PrNaTe2(0001) surface (No. 166)
functional: r2SCAN+rVV10
surface energy γ: 0.43 J/m^2

FeAs2O6 (No. 162)
functional: the RPA on the spins' coupling (on r2SCAN+U's orbitals)
remark: too small to rank the orders
RPA energy difference ΔE = E(AFM) − E(FM): -3 meV per magnetic atom

GaCu2LaGe (No. 129)
functional: DFT-r2SCAN
shear modulus: 56 GPa
Young's modulus E: 142 GPa

CoAs2O6 (P-31m)
functional: r2SCAN+U
highest magnetic moment on any atom: 2.67 μB
μ_0M_s: 0.00 T
FM stabilisation energy against the most favourable competing order: -7 meV per magnetic atom
observed: ordered moment = 2.66 μB (for Co, low-temperature neutron powder diffraction)

AlK3F6 (No. 225)
functional: r2SCAN+rVV10
B_0: 50 GPa

MgCaSrAs2 (No. 36)
functional: r2SCAN+rVV10
shear modulus: 31 GPa
Young's modulus E: 76 GPa

Sr2MnP3O11 (No. 14)
functional: r2SCAN+U
ΔH_f: -2.85 eV atom⁻¹

MgPtO3 (R3c)
functional: AFQMC on cohesion (with the RPA's size correction)
auxiliary-field QMC cohesive energy E_coh: 4.686 eV atom⁻¹
relative correlation contribution to the cohesive energy: 52 %

NiCu2SiO5 (No. 12)
functional: r2SCANh
ΔH_f: -1.69 eV atom⁻¹

VAlCa2O5(501) surface (No. 46)
functional: DFT-r2SCAN
remark: may be polar
surface energy γ: 1.55 J/m^2

chalcopyrite ZnSiP2(101) surface (No. 122)
functional: DFT-r2SCAN
surface energy γ: 1.05 J/m^2

ScNi4Cu (F-43m)
functional: DFT-r2SCAN
remark: the magnetic order is undecided
highest magnetic moment on any atom: 0.26 μB
μ_0M_s: 0.14 T
magnitude of the spin polarization at the Fermi level: 36 %
FM stabilisation energy against the most favourable competing order: 1 meV per magnetic atom

MnCuAl2 (I4/mmm), double counting: fixed, bands: r2scan, kelvin: 600
functional: r2SCAN+DMFT at 600 K with a fixed double counting
magnetic-ion character at the poorer band edge in DMFT, set to 0 if gapless or if a wide band determines the gap: 0.00 %

Bi2Si3O9 (No. 176)
functional: DFT-HSE06
calculated min. direct gap: 5.09 eV

spinel In2ZnO4
functional: DFT-r2SCAN
volumetric mass density: 6.71 g cm⁻³
signed distance to the hull of all other phases (positive above): 33 meV per atom
cohesive energy per atom: 4.28 eV atom⁻¹

TlNi2S2 (I4/mmm)
functional: DFT-PBEsol
total magnetic moment per atom: 0.00 Bohr magnetons per atom